DFT results

Nb4LiS8 (R3m) by r2SCAN, Reuss's bound at 300 K → bulk modulus (Reuss bound) at room temperature calculated with r²SCAN 26 GPa
MoTaLiO6 (P-42_1m) by r2SCAN, Reuss's bound at 300 K → bulk modulus (Reuss bound) at room temperature calculated with r²SCAN 107.3 GPa
Mg2FeC6N6 (P-31m) by r2SCAN, Reuss's bound at 300 K → bulk modulus (Reuss bound) at room temperature calculated with r²SCAN 67.8 GPa
MnThSbN (P4/nmm) by r2SCAN+rVV10, Reuss's bound at 300 K → bulk modulus (Reuss bound) at room temperature calculated with r²SCAN 71 GPa
Li2NbO2F (P63/mmc) by r2SCAN, Reuss's bound at 300 K → bulk modulus (Reuss bound) at room temperature calculated with r²SCAN 119 GPa
BiB3O6 (C2) by r2SCAN+rVV10, Reuss's bound at 300 K → bulk modulus (Reuss bound) at room temperature calculated with r²SCAN 28.7 GPa [experiment: bulk modulus = 38 GPa (high-pressure powder XRD)]
CaNaC2N (Cm) by r2SCAN, Reuss's bound at 300 K → bulk modulus (Reuss bound) at room temperature calculated with r²SCAN 64 GPa
ScY2B4N (P6_3/mmc) by r2SCAN, Reuss's bound at 300 K → bulk modulus (Reuss bound) at room temperature calculated with r²SCAN 168.4 GPa
VCsN2 (Fd-3m) by r2SCAN+rVV10, Reuss's bound at 300 K → bulk modulus (Reuss bound) at room temperature calculated with r²SCAN 116.6 GPa